ZrNiGe in Pnma by r2SCAN => cell parameter a 6.560 Å, cell parameter along the b axis 3.878 Å, lattice constant c 7.331 Å, crystallographic density Dx 7.927 g/cm³, mean nearest-neighbour distance 2.520 Å, shortest interatomic distance 2.405 Å; vs expt.: a = 6.553, b = 3.883, c = 7.36 Å (quoted from experiment, on the paper's own axes)
Tl₂ZrBr₆ in C2/m, Pb on the Tl site, 1 in 8 by r2SCAN => cell parameter a 12.97 Å, cell parameter along the b axis 7.485 Å, lattice constant c 7.700 Å, average of the 5 shortest interatomic distances from the doping site 3.105 Å, volume change per atom 0.139 %
ordered Mg₀.₅Cd₀.₅S₀.₂₅Te₀.₇₅ in Cm by HSE06 => cell parameter a 14.86 Å, cell parameter along the b axis 4.467 Å, lattice constant c 7.739 Å, crystallographic density Dx 4.523 g/cm³, mean nearest-neighbour distance 2.662 Å, conventional unit cell angle β 100.4 °
PdP2S6 in C2 by HSE06+D3 => cell parameter a 5.762 Å, cell parameter along the b axis 9.980 Å, lattice constant c 6.853 Å, crystallographic density Dx 3.159 g/cm³, mean nearest-neighbour distance 2.059 Å, conventional unit cell angle β 105.7 °
LiNbO3-type ZnTiO3 in R3c, Se substituting for Ti, 1 in 8 by r2SCAN => cell parameter a 5.098 Å, lattice constant c 13.98 Å, average of the 3 shortest interatomic distances from the doping site 1.765 Å, volume change per atom 1.866 %
Ga₂SSe₂ in Cm by HSE06 => cell parameter a 12.76 Å, cell parameter along the b axis 3.785 Å, lattice constant c 5.548 Å, crystallographic density Dx 4.499 g/cm³, mean nearest-neighbour distance 2.349 Å, conventional unit cell angle β 114.8 °
MgZn₂SSe₂ in Cm, As on the Se site (site 3 of 4), 1 in 8 by r2SCAN => cell parameter a 20.92 Å, cell parameter along the b axis 4.001 Å, lattice constant c 6.894 Å, average of the 4 shortest interatomic distances from the doping site 2.433 Å, volume change per atom -0.092 %
Ba₂SrFeO₆ in I4/m, Cl on the O site (site 1 of 2), 1 in 24 by PBEsol => cell parameter a 5.894 Å, lattice constant c 8.611 Å, average nearest-neighbor distance at the doped site 2.332 Å, volume change per atom 2.830 %